Computed values

## gallium phosphide GaP
GFN1-xTB (tight binding) results
atomic volume: 23 A^3/atom
experiment: volume 20.24 Å³/atom (diffraction)

## MgAgNiAl intermetallic (space group F-43m)
PET-OMat-S (machine-learned potential) results
compression modulus: 100 GPa

## In3GaTeSe3 (space group Pm)
EV93 results
orientationally averaged electronic relative permittivity εr,∞: 10.63
isotropically averaged refractive index n(λ → ∞): 3.261

## MgB2SeS3 (space group Cm), +2.25% biaxial strain in the (100) plane
LDA results
calculated electronic band gap: 1.6 eV

## Zr2NbRh intermetallic (space group P4/mmm), on the lattice of Zr2NbAu
r2SCAN results
density of states within about 0.2 eV of the Fermi energy: 1.098 states/eV per atom
avg. Fermi velocity vF: 3.556 10⁵ m/s
Drude ħω_p (rms average over x, y and z): 4.853 eV
Drude plasma frequency for light polarized in the basal plane: 5.118 eV
free-carrier plasma energy in the c direction: 4.274 eV
product of resistivity and electron mean free path, averaged over directions: 9.120 10⁻¹⁶ Ω m²

## CsAgBr2 (space group P4/nmm)
HSE06 results
calculated electronic band gap: 3.1 eV

## magnesium cadmium zinc selenide Mg2CdZn2Se5 (space group I-4m2)
LDA results
orientationally averaged effective hole mass (harmonic average): 0.307 m_e

## magnesium scandium oxide MgSc2O (space group R3m)
HSE06 results
density of states within about 0.2 eV of the Fermi energy: 0.543 states/eV per atom
avg. Fermi velocity vF: 3.654 10⁵ m/s

## zinc gallium germanide ZnGa3Ge4 (space group Imm2)
r2SCAN results
density of states within about 0.2 eV of the Fermi energy: 0.370 states/eV per atom

## TaCoSn (space group F-43m), on the lattice of VCoSn
HSE06 results
remark: without LO-TO splitting
maximum zone-center phonon frequency (no LO-TO splitting): 308 cm^-1

## Sr2SnBi2 intermetallic (space group Cmc21)
PBEsol results
frequency of the lowest Γ-point optical mode (negative values denote imaginary frequencies): 24.20 cm^-1

## CaAl2B2O7 (space group R32)
PET-MAD-S 1.6 (machine-learned potential) results
frequency of the lowest Γ-point optical mode (negative values denote imaginary frequencies): 37.68 cm^-1
mean κ_lat (T = 300 K): 3.161 W m⁻¹ K⁻¹
κ_lat ⊥ c at 300 K: 3.271 W m⁻¹ K⁻¹
c-axis lattice thermal conductivity at 300 K: 2.941 W m⁻¹ K⁻¹
average κL at 300 K (isotopically pure): 3.168 W m⁻¹ K⁻¹

## Sc3Al2GaN6 (space group P3m1)
PET-MAD-S 1.6+D3(BJ) (machine-learned potential) results
second-order elastic constant C44: 67.02 GPa
VRH Poisson's ratio: 0.330
longitudinal wave velocity of the polycrystalline aggregate: 8.111 km/s
polycrystalline transverse sound velocity: 4.085 km/s
elastic-constant Debye temperature TD: 589.0 K

## Cd3Hg2S4Te (space group R3m)
PBEsol results
second-order elastic constant C44: 12.76 GPa
VRH Poisson's ratio: 0.375
longitudinal wave velocity of the polycrystalline aggregate: 3.490 km/s
polycrystalline transverse sound velocity: 1.562 km/s
elastic-constant Debye temperature TD: 175.7 K

## lanthanum platinum aluminum germanide LaPtAl4Ge2 (space group R-3m)
PBEsol results
density of states within about 0.2 eV of the Fermi energy: 0.240 states/eV per atom
Voigt–Reuss–Hill shear modulus: 49.33 GPa
isotropic Young's modulus in the Voigt–Reuss–Hill (VRH) scheme: 125.6 GPa
second-order elastic constant C11: 167.5 GPa
second-order elastic constant C12: 61.33 GPa
second-order elastic constant C13: 53.35 GPa

## NaRbO2 (space group Imm2)
LDA results
remark: without LO-TO splitting
maximum zone-center phonon frequency (no LO-TO splitting): 856 cm^-1

## CdSe (space group Pmmn)
r2SCAN results
volumetric mass density: 5.064 g cm⁻³
mean distance to the closest neighbouring atom: 2.640 Å
unit cell dimension a: 4.348 Å
b: 13.44 Å
lattice parameter c: 6.444 Å
mean Cd-site bond distance (CN = 4): 2.666 Å
experiment: CdSe (cadmoselite, P63mc): density 5.6738 g/cm³ (X-ray density)

## mercury scandium gold silicide HgScAu2Si2 (space group P-6m2), +4.5% biaxial strain in the (0001) plane, other dimensions held
M06-SX results
density of states within about 0.2 eV of the Fermi energy: 0.246 states/eV per atom

## GeSi5 (space group P3m1), at 0.5 GPa
HSE06 results
calculated electronic band gap: 1.1 eV

## TaNb3SbN3 (space group Cm)
PET-OMAD-S (machine-learned potential) results
atomic volume: 14 A^3/atom

## zirconium platinum oxide ZrPtO4 (space group I41md)
mBJ results
orientationally averaged effective hole mass (harmonic average): 2.073 m_e

## indium thallium sulfide InTlS2 (space group I4/mcm)
HSE06 results
calculated electronic band gap: 0.0 eV
experiment: InTlS2 (C2/c): band gap 2.2 eV (indirect)

## ScNi4Cu intermetallic (space group F-43m)
HSE06 results
atomic volume: 12 A^3/atom

## titanium molybdenum aluminum carbide Ti6MoAlC4 (space group P-6m2)
r2SCAN results
calculated electronic band gap: 0.0 eV

## Ti3Mo3SnGe (space group R3)
PBEsol results
compression modulus: 183 GPa

## lead hafnium oxide PbHfO3 (space group R3m)
PBEsol results
atomic volume: 14 A^3/atom
experiment: PbHfO3 (Pbam): volume 14.10 Å³/atom (100 K, diffraction)

## Cd2V2O7 (space group C2/m)
HSE06 results
calculated electronic band gap: 3.9 eV

## gray tin (Sn), -2% uniaxial strain along [110]
WC results
density of states within about 0.2 eV of the Fermi energy: 0.082 states/eV per atom

## potassium indium bismuth chloride K2InBiCl6 (space group R3)
PBEsol results
atomic volume: 33 A^3/atom

## TlSbTeO6 (space group P312), +2% biaxial strain in the (0001) plane, other dimensions held
HSEsol results
calculated lowest direct bandgap: 2.880 eV

## Mg2Sn2GeO8 (space group C2)
r2SCAN results
formation enthalpy: -2.1 eV per atom

## aluminum niobium oxide AlNbO4 (space group Cmmm), +3% uniaxial strain along [100], other dimensions held
HSE06+BSE results
exciton binding energy (lowest direct state): 0.549 eV